Calculations on metallic silver (Pmmm) (no spin) with r2SCAN+rVV10 yield a V/N of 19.2 Å3/atom. As measured, Ag (Fm-3m) has a volume of 16.87 Å³/atom (diffraction).
With r2SCAN+rVV10, we obtain for Ta<sub>7</sub>S (P4/nmm) a volumetric mass density of 15.35 g/cc, a cohesive energy of the solid of 7.95 eV/atom and a D(E<sub>F</sub>) of 0.88 per eV per atom.
With r2SCAN meta-GGA, we obtain for Ta2Co3Al (R-3m) a maximum magnetic moment on an individual atom of 1.26 μB, a magnetization of 0.24 T, a magnitude of the spin polarization at the Fermi level of 0.00 % and an energy change from FM to the most stable non-FM ordering of -10 meV per magnetic atom.
With optB86b-vdW, we obtain for Ge<sub>2</sub>Sb (R-3m) (no spin) a V/N of 27.3 Å3/atom.
Calculations on Ta<sub>48</sub>Ge<sub>15</sub>Sb (P1) with r2SCAN meta-GGA yield a volumetric mass density of 14.79 g/cc, a decomposition energy ΔE<sub>d</sub> (compound minus competing phases) of 13 meV atom⁻¹, a cohesive energy of the solid of 7.22 eV/atom and a D(E<sub>F</sub>) of 0.48 per eV per atom.
With RPBE, we obtain for a (105)-oriented surface of Cu<sub>4</sub>Zn (I4/mmm) (slab: large) a H adsorption energy (RPBE) of -0.09 eV, a Cl adsorption energy (RPBE) of -0.79 eV and a difference in energy of adsorption (H minus Cl) at the GGA-RPBE level of 0.70 eV.
Calculations on Sr<sub>4</sub>Sb<sub>6</sub>O<sub>19</sub> (Pn-3) with r2SCAN meta-GGA yield a bulk elastic modulus of 112 GPa.
Calculations on a (100)-oriented surface of Co<sub>8</sub>Ni (I4/mmm) with r2SCAN meta-GGA yield a surface energy σ of 2.66 J/m².
Calculations on Zr5Al4 (P63/mcm) with r2SCAN meta-GGA yield a volumetric mass density of 5.24 g/cc, a decomposition energy ΔE<sub>d</sub> (compound minus competing phases) of 64 meV atom⁻¹, a cohesive energy of the solid of 5.21 eV/atom and a D(E<sub>F</sub>) of 0.68 per eV per atom.
Calculations on LiVMoO<sub>6</sub> (P2<sub>1</sub>/m) with HSE06 hybrid DFT yield a computed E<sub>g</sub>^dir of 4.16 eV and a computed band gap including spin-orbit coupling of 4.09 eV.
With GW (G0W0 from r2SCAN), we obtain for Cs3TaS4 (Pnma) a computed VBM–CBM gap of 4.88 eV.
Calculations on SrCu<sub>4</sub>Al (Cmmm) with r2SCAN meta-GGA yield a volumetric mass density of 6.22 g/cc, a decomposition energy ΔE<sub>d</sub> (compound minus competing phases) of 39 meV atom⁻¹, a cohesive energy of the solid of 3.63 eV/atom and a D(E<sub>F</sub>) of 0.45 per eV per atom.
With r2SCAN meta-GGA, we obtain for LuCuO<sub>2</sub> (P6<sub>3</sub>/mmc) a total magnetic moment per atom of 0.00 μ_B/atom.
With r2SCAN meta-GGA, we obtain for TiAl<sub>12</sub> (P6<sub>3</sub>/m) a V/N of 16.0 Å3/atom.
With r2SCAN+rVV10, we obtain for Sr<sub>5</sub>Pt<sub>2</sub>CuAgSb<sub>4</sub>Cl<sub>2</sub> (P2/m) a V/N of 27.1 Å3/atom.
With r2SCAN+rVV10, we obtain for Rb<sub>2</sub>CeS<sub>3</sub> (C2/m) a volumetric mass density of 3.76 g/cc, a decomposition energy ΔE<sub>d</sub> (compound minus competing phases) of -25 meV atom⁻¹ and a cohesive energy of the solid of 4.35 eV/atom.
Calculations on Be<sub>2</sub>B<sub>2</sub>PN<sub>5</sub> (C2) with TASK yield a computed E<sub>g</sub>,dir^TASK − E<sub>g</sub>,fund^TASK of 0.33 eV.
With r2SCAN+rVV10, we obtain for La<sub>2</sub>Th<sub>2</sub>O<sub>7</sub> (Fd-3m) a total magnetic moment per atom of 0.00 μ_B/atom.
With DFT (PBEsol), we obtain for InTa<sub>8</sub>W<sub>6</sub>Si<sub>14</sub>N<sub>35</sub> (P-6) a V/N of 12.1 Å3/atom.
Calculations on Ti<sub>3</sub>ON<sub>3</sub> (I-43m) with r2SCAN meta-GGA yield a total magnetic moment per atom of 0.00 μ_B/atom.
With r2SCAN meta-GGA, we obtain for YHfTaO<sub>6</sub> (P2<sub>1</sub>/c) a V/N of 12.5 Å3/atom.
Calculations on Ga<sub>12</sub>BiAs<sub>11</sub> (P3m1) with r2SCAN meta-GGA yield a volumetric mass density of 5.52 g/cc, a decomposition energy ΔE<sub>d</sub> (compound minus competing phases) of 20 meV atom⁻¹ and a cohesive energy of the solid of 3.23 eV/atom.
With r2SCAN meta-GGA, we obtain for Zr4AlC2 (P63/mmc) a bulk elastic modulus of 130 GPa.
With r2SCAN meta-GGA, we obtain for ordered Ba<sub>0.5</sub>Ca<sub>0.5</sub>H<sub>2</sub> (P-1) a modulus of rigidity of 17 GPa and a Young's modulus of 43 GPa.